DFT results

Task: estimate the vdW-DF2 result for GaInAg2Pt4 (space group P4/mmm).
Answer: electronic DOS in a window of about ±0.4 eV centered on the Fermi energy 0.284 states/eV per atom

Task: estimate the WC result for PuNi3-type Ni3Y.
Answer: electronic DOS in a window of about ±0.4 eV centered on the Fermi energy 1.011 states/eV per atom, DOS spin polarization near EF -7.82 % and max. atomic spin moment ms 0.121 μB
Measurements on Ni3Y (R-3m) find an ordered moment of 0.065 μB (for Ni, neutron diffraction).

Q: What does DFT-HSE06 give for Au3Cr (space group I4/mmm)?
A: The electronic DOS in a window of about ±0.4 eV centered on the Fermi energy is 0.205 states/eV per atom and the max. atomic spin moment ms is 4.101 μB.

Q: What does optB88-vdW give for CdZnCu4O8 (space group F-43m)?
A: The electronic DOS in a window of about ±0.4 eV centered on the Fermi energy is 0.986 states/eV per atom and the max. atomic spin moment ms is 0.002 μB.

Q: What does DFT-PBEsol give for Sn5Ge10Pb (space group P3m1) (+1% biaxial strain in the (0001) plane)?
A: The electronic DOS in a window of about ±0.4 eV centered on the Fermi energy is 0.139 states/eV per atom and the mean in-plane stress (negative in compression) is 1.115 GPa.

Q: What does DFT-r2SCAN give for Ni4La4Ge2AsP (space group Imm2)?
A: The electronic DOS in a window of about ±0.4 eV centered on the Fermi energy is 0.638 states/eV per atom.

Task: estimate the SOGGA result for Y6NbSe12 (space group R-3).
Answer: electronic DOS in a window of about ±0.4 eV centered on the Fermi energy 0.493 states/eV per atom

Q: What does GFN1-xTB (tight binding) give for Ge5Si7C4 (space group Pm) (at 5 GPa)?
A: The electronic DOS in a window of about ±0.4 eV centered on the Fermi energy is 0.084 states/eV per atom.